Calculated properties

NbPtS2Se2 (Pm), at 2 GPa | OFR2 | computed E_gap 0.00 eV
β-NaFeO2-type ZnGeN2 | r2SCAN meta-GGA | cell parameter a 5.453 Å | unit-cell parameter b 6.434 Å | c-axis length 5.193 Å | density 6.052 g cm⁻³ | mean nearest-neighbor separation 1.900 Å | shortest N nearest-neighbour distance 1.855 Å; vs experiment: a = 5.467, b = 6.446, c = 5.191 Å (powder XRD, on the paper's own axes)
Cs2NbI6 (Fm-3m) | DFT (PBEsol) | vL (polycrystal) 2.025 km s⁻¹ | transverse elastic wave velocity in the polycrystal 1.130 km s⁻¹ | elastic Debye temperature θD 109.0 K
La3CuO6 (P2/m) | SevenNet-0+D3(BJ) (machine-learned potential) | lowest ω_opt(Γ) (< 0 if imaginary) 88.60 cm-1
SiGe3N4O2 (P1), under biaxial strain of +4.5% in the (001) plane, other dimensions fixed | DFT (PBEsol) (remark: doubtful: two programs disagree under PBEsol) | total energy per atom referenced to zero strain 42.05 meV atom⁻¹
CaMg2CdTe3Se (P1) | HSE06 hybrid DFT | volume 27.8 Å³/atom
Zn3HfRh8 (P3m1) | DFT (PBEsol) | heat of formation -0.13 eV atom⁻¹
Al5NPAs3 (Imm2) | MACE-MPA-0 (machine-learned potential) | volume 19.6 Å³/atom